Computed values

[r2SCAN+SOC] tetragonal triuranium silicide: density of states within about 0.4 eV of the Fermi level = 1.978 states/eV per atom
[r2SCAN+rVV10] Ta4CoAl(110) slab [P4/mcc, tetragonal], 8.8 Å thick: surface energy = 3.3 J/m2
[r²SCAN] Y4PdNi [C2/c, monoclinic]: volume = 26 Å³/atom
[r²SCAN] Ba3Sr3TiO8 [C2/m, monoclinic]: volume = 19 Å³/atom
[r²SCAN] HgZn2S2Te [Imm2], In substituting for Hg, 1 in 5: lattice constant a = 4.046 Å, lattice constant b = 12.62 Å, lattice constant c = 5.722 Å, mean distance from the doped site to its 4 nearest neighbours = 2.767 Å, change in volume per atom = 0.716 %
[r²SCAN] TlMnAlF6 [P312, trigonal], neutral Al self-interstitial, 27 atoms per supercell, pure elements as reference: formation energy = 2.1 eV
[GGA-PBEsol] Cu3Sn(11-20) slab [P6_3/mmc, hexagonal], 8.2 Å thick: surface energy = 1.2 J/m2
[rSCAN] Zn3BiI3 [Pm, monoclinic] (remark: doubtful: it includes the strain energy of another functional's geometry): formation energy = -0.5 eV/atom
[r²SCAN] Ba3Mg2Cd2Au4 [Imm2, orthorhombic]: density of states within about 0.4 eV of the Fermi level = 0.516 states/eV per atom, energy of mixing from Ba3Mg4Au4 and Ba3Cd4Au4 in the Immm structure = -3.898 meV/atom
[rVV10] ZrCoZn [P-62m]: density of states within about 0.2 eV of the Fermi level = 0.910 states/eV per atom
[GGA-PBEsol] Y2N [I4_1/amd, tetragonal]: density of states within about 0.4 eV of the Fermi level = 0.859 states/eV per atom
[LDA] D019 WCo3 [P63/mmc], Ir substituting for W, 1 in 6 (remark: doubtful: it includes the strain energy of another functional's geometry): substitution energy = 1.2 eV
[GGA-PBEsol] In4P2AsSb [P3m1], (11-20) surface, 8.6 Å film: computed band gap = 1.1 eV
[r²SCAN] LiSrHTa2O7 [Ama2, orthorhombic]: lattice constant a = 5.562 Å, lattice constant b = 5.532 Å, lattice constant c = 18.74 Å; vs measured: a = 5.553, b = 5.526, c = 18.777 Å (295 K, neutron powder diffraction, on the paper's own axes)
[LDA] Pd3Ag13 [Amm2, orthorhombic], Li substitutional on Pd (next to 11 Ag and 1 Pd), substitution level 1/6: density of states within about 0.4 eV of the Fermi level = 0.270 states/eV per atom
[r²SCAN] Ni2AlO4 [I41/amd], neutral Ni vacancy, 28-atom cell: mean outward shift of the defect site's first shell of neighbours = 0.097 Å, largest shift of a host atom = 0.177 Å
[HSE] Na4MgZnCl4Br4 [Immm]: mean distance from Zn to its 6 nearest neighbours = 2.604 Å
[r²SCAN] CoPtZn2(110) slab [Fm-3m, cubic], 10.4 Å thick: computed band gap = 0.0 eV
[r2SCAN+D3(BJ)] HfSe3 (hafnium triselenide) [P2_1/m, monoclinic], Al substitutional on Se (site 2 of 3), substitution level 1/24 (remark: doubtful): substitution energy = 0.2 eV
[GGA-PBEsol] α-ditantalum carbide, Zn substitutional on Ta, substitution level 1/18: density of states within about 0.4 eV of the Fermi level = 0.347 states/eV per atom
[HSE] Sc2FeSi2(010) slab [C2/m, monoclinic], 5.9 Å thick: density of states within about 0.2 eV of the Fermi level = 0.311 states/eV per atom, spin polarisation near the Fermi level = -4.17 %, largest spin moment on one atom = 2.889 μB
[HSE] Ga6N2P3As [Cm, monoclinic]: computed band gap = 0.4 eV
[MACE-MPA-0 (machine-learned potential)] Pt9AuCu2 [P4/mmm, tetragonal], neutral Au monovacancy, 48 atoms per supercell, pure elements as reference: formation energy = 0.7 eV
[HSE] HgCrF6 [R-3, rhombohedral], neutral Ar interstitial, 32 atoms per supercell, pure elements as reference (remark: doubtful: it includes the strain energy of another functional's geometry): formation energy = 2.1 eV